Simulation summary

revTPSS gives CeOsSi3 (space group I4mm) a volume of 17 Å3/atom. optPBE-vdW gives 4H-Ge a volume of 24 Å3/atom. Experimentally, Ge (Fd-3m) has a volume of 22.63 Å³/atom (298 K, diffraction). r2SCAN gives lithium aluminum sulfide (LiAlS2) (space group P3m1, trigonal) a volume of 17 Å3/atom. HSE12+SOC predicts that Pd2AuZn intermetallic (space group Cmmm, orthorhombic) has a volume of 15 Å3/atom. MACE-MPA-0 (machine-learned potential) predicts that Ta2V3Cr (space group R-3m) has a volume of 15 Å3/atom. PBEsol+D3(BJ) predicts that magnesium zinc telluride (Mg5ZnTe6) (space group P-31m, trigonal) (+2% uniaxial strain parallel to [0001]) has a volume of 25 Å3/atom. OFR2 gives cubic GaP a volume of 20 Å3/atom. Experimentally, GaP (F-43m) has a volume of 20.24 Å³/atom (diffraction). HSE06 predicts that ordered PbS0.4Se0.6 (space group I4/mmm, tetragonal) ((001) biaxial strain, ε = -1.5%) has a volume of 28 Å3/atom. HSE06 gives LaIrGe3 (space group I4mm) a volume of 20 Å3/atom. PBEsol predicts that Ba2SiS4 (space group P21/m, monoclinic) has a volume of 26 Å3/atom. optPBE-vdW gives bismuth sulfide (Bi2S3) (space group R-3c, rhombohedral) a volume of 29 Å3/atom. When Bi2S3 (Pnma) is measured, the volume is 25.35 Å³/atom (diffraction). mBEEF predicts that alpha-Sn (space group Fd-3m) (-0.5% biaxial strain in the (110) plane) has a volume of 35 Å3/atom. When unstrained Sn (Fd-3m) is measured, the volume is 34.19 Å³/atom (diffraction). r2SCAN gives La4Se3O4 (space group Amm2) a volume of 21 Å3/atom. When it is measured, the volume is 21.19 Å³/atom (diffraction). PET-MAD-S 1.6 (machine-learned potential) predicts that Cs4SiGeS6 (space group Cm) has a volume of 34 Å3/atom. PBEsol predicts that K2NiF4-type Ca2SiO4 ((100) biaxial strain, ε = +1%) has a volume of 11 Å3/atom. In the lab, unstrained Ca2SiO4 (P21/c) shows a volume of 12.36 Å³/atom (diffraction). PBEsol+SOC predicts that cubic perovskite CsYbCl3 (space group Pm-3m) has a volume of 30 Å3/atom. HISS predicts that CoMg intermetallic (space group Pm-3m, cubic) (remark: doubtful) has a volume of 17 Å3/atom. Experiment gives CoMg (Fd-3m) a volume of 15.57 Å³/atom (diffraction). r²SCAN+rVV10 gives tantalum molybdenum nitride (TaMo2N) (space group Cmmm, orthorhombic) a volume of 14 Å3/atom. SOGGA predicts that Ra4TeSeF4 (space group Cmmm, orthorhombic) has a volume of 27 Å3/atom. PBEsol predicts that CdSnSb2 (space group I-42d) has a volume of 34 Å3/atom. HSE06 predicts that BaRh2GeAs (space group I4mm) (+3% biaxial strain in the (001) plane) has a volume of 22 Å3/atom. MACE-MPA-0 (machine-learned potential) predicts that Hf8In intermetallic (space group I4/mmm, tetragonal) has a volume of 22 Å3/atom. MS2 predicts that MgZrPdGa intermetallic (space group F-43m, cubic) has a volume of 17 Å3/atom. r2SCAN predicts that magnesium lanthanum palladium germanide (MgLaPd2Ge) (space group I-4m2, tetragonal) has a volume of 20 Å3/atom. HISS gives MgCd2S2Te (space group P3m1, trigonal) (under an applied pressure of 6 GPa) a volume of 25 Å3/atom. r2SCAN gives TiTaCr4 intermetallic (space group F-43m, cubic) ((110) biaxial strain, ε = +2%) a volume of 14 Å3/atom. LDA gives hexagonal Mn3Sn (space group P63/mmc, hexagonal) a volume of 13 Å3/atom. Measurements on it find a volume of 15.77 Å³/atom (diffraction). r2SCAN predicts that indium gallium phosphide (InGa6P7) (space group R3m, rhombohedral) has a volume of 21 Å3/atom. SevenNet-0 (machine-learned potential) gives ordered In0.5Ga0.5P0.5Sb0.5 (space group R3m, rhombohedral) a volume of 28 Å3/atom. WC gives KHCl2 (space group R-3m, rhombohedral) a volume of 31 Å3/atom. HSE06 predicts that silver mercury tin sulfide (Ag2HgSnS4) (space group I-42m, tetragonal) has a volume of 25 Å3/atom. HSE06 gives calcium silver selenide (CaAg2Se2) (space group P-3m1, trigonal) a volume of 23 Å3/atom.